Computed values

We ran the study of doping limits (r2SCAN, against HSE06's band edges) on Cu$_5$Sc$_3$In$_2$O$_{10}$ (C2/m) and found that its p-type doping limit above the valence-band top is -0.35 eV and its n-type doping limit below the conduction-band bottom is 1.52 eV.
We ran a Pourbaix diagram (r2SCAN, with tabulated energies of ions and oxides) on Rh$_3$Pt$_4$As$_8$P$_6$ (P2$_1$/c) (pH: 7) and found that its driving force to decompose in water at pH 7 and 0 V is 0.52 eV per atom, its share of its atoms other than O and H that dissolve or leave as gas at pH 7 and 0 V is 29 % and its volume of the solids with oxygen that it turns into at pH 7 and 0 V, over its own is 0.0.
When Bi$_3$AsTe$_3$ (Pm) is calculated with r2SCAN+rVV10, the density is 7.64 g/cm³ and the cohesive energy is 2.74 eV/atom.
We ran r2SCAN on SrMgPd (Pnma) and found that its formation energy is -0.54 eV per atom.